Computed values

| Compound | Symmetry | System | Method | Remark | Result | experimental value |
|---|---|---|---|---|---|---|
| CsCl-type LuAu | - | Zr_Lu center, 12.5% Zr-doped | DFT (PBE) | - | density of states within about 0.4 eV of the Fermi level 0.698 states/eV per atom | - |
| Sn2Sb2SeTe4 | Cm, monoclinic | - | DFT (r2SCAN) | - | density 5.915 g/cm³; mean distance to the nearest neighbour 2.865 Å; lattice constant a 13.90 Å; lattice constant b 6.177 Å; lattice constant c 9.790 Å; β of the conventional cell 134.4 ° | - |
| Zr (zirconium) | Fm-3m, cubic | (001)-oriented surface, 8.9 Å slab | MS2 | doubtful: it includes the strain energy of another functional's geometry | surface energy 1.62 J/m² | Zr (α (hcp), P63/mmc): mean surface energy = 1.9 J/m² |
| TiSiO4 (titanium orthosilicate) | C2, monoclinic | - | hybrid DFT (HSE06) | - | calculated widest gap near the Fermi level 5.598 eV; calculated gap between filled and empty levels 5.598 eV | - |
| IrSn2 (111) | Fm-3m, cubic | 14.7 Å slab | DFT-LDA | - | work function 4.43 eV | - |
| AlN (aluminum nitride) | - | - | vdW-DF-C09 | - | volume 10.6 Å³ per atom | volume = 10.43 Å³/atom (diffraction) |
| Pt3Se4S2 | - | sheet | PET-MAD-S 1.6 (machine-learned potential) | - | formation energy -0.44 eV per atom | - |
| Hf2TaNbTi4O16 | Imm2, orthorhombic | - | hybrid DFT (HSE06) | - | largest spin moment on one atom 0.537 μB | - |
| hexagonal Mn5Si3 | - | Co_Mn center (8-fold site), 10% Co-doped | DFT (PBE) | - | lattice constant a 6.878 Å; lattice constant c 4.711 Å; mean distance from the doped site to its 8 nearest neighbours 2.393 Å; change in volume per atom -1.816 % | - |
| GaAlAsN | Cm, monoclinic | - | HSE06@PBE | - | calculated band gap 2.03 eV | - |
| InGa2AlO6 | R3 | - | HSE06@PBE | - | calculated widest gap near the Fermi level 4.324 eV; calculated gap between filled and empty levels 4.324 eV | - |
| 3R-WS2 | R3m | sheet, 1 layer | r2SCAN+D3(BJ) | - | electron affinity 3.96 eV | - |
| Hf3TiSSe7 | Cm, monoclinic | freestanding sheet, layer count 1 | PBE+D3(BJ) | - | electron affinity 5.17 eV | - |
| ZrP2 | Pnma | - | r2SCAN+rVV10 | - | density of states within about 0.4 eV of the Fermi level 0.153 states/eV per atom | - |
| Re3S4Cl | P-1 | sheet, 1 layer | DFT (PBE) | - | electron affinity 5.14 eV | - |
| SnSeS | - | sheet | hybrid DFT (HSE06) | - | calculated band gap 1.65 eV | - |
| GeSi2 | P-1 | neutral Si-on-Ge antisite (next to 1 Ge and 3 Si), 24-atom cell | DFT (PBE) | - | mean outward shift of the defect site's first shell of neighbours -0.037 Å; largest shift of a host atom 0.043 Å | - |
| ordered Mo0.5W0.5N | P3m1, trigonal | S_N center (site 2 of 4), 1/16 substitution | DFT (PBE) | - | density of states within about 0.4 eV of the Fermi level 0.436 states/eV per atom | - |
| Mg2SnSiN4 | I-4, tetragonal | - | PET-OMAD-S (machine-learned potential) | - | volume 12.2 Å³ per atom | - |
| 1T-hafnium diselenide | P-3m1, trigonal | freestanding sheet, 4-layer slab | LAK | - | ionization energy 5.84 eV | - |
| HfTiAg | I4mm | (100) surface, 6.1 Å film | DFT (PBEsol) | - | work function 3.71 eV | - |
| Sb2Te3 (antimony telluride) | - | freestanding sheet | DFT (PBE) | - | lattice constant a 4.309 Å; height between the outermost atoms 7.423 Å | - |
| EuGe2-type barium disilicide | - | neutral Ba_i center, 54-atom host supercell, Si-rich regime | PBE+D3(BJ) | doubtful: it includes the strain energy of another functional's geometry | formation energy 5.33 eV | - |
| In4Ga4As7Sb | Amm2 | neutral As vacancy (site 3 of 5), 32-atom cell, from the pure elements | DFT (PBEsol) | - | formation energy 2.60 eV | - |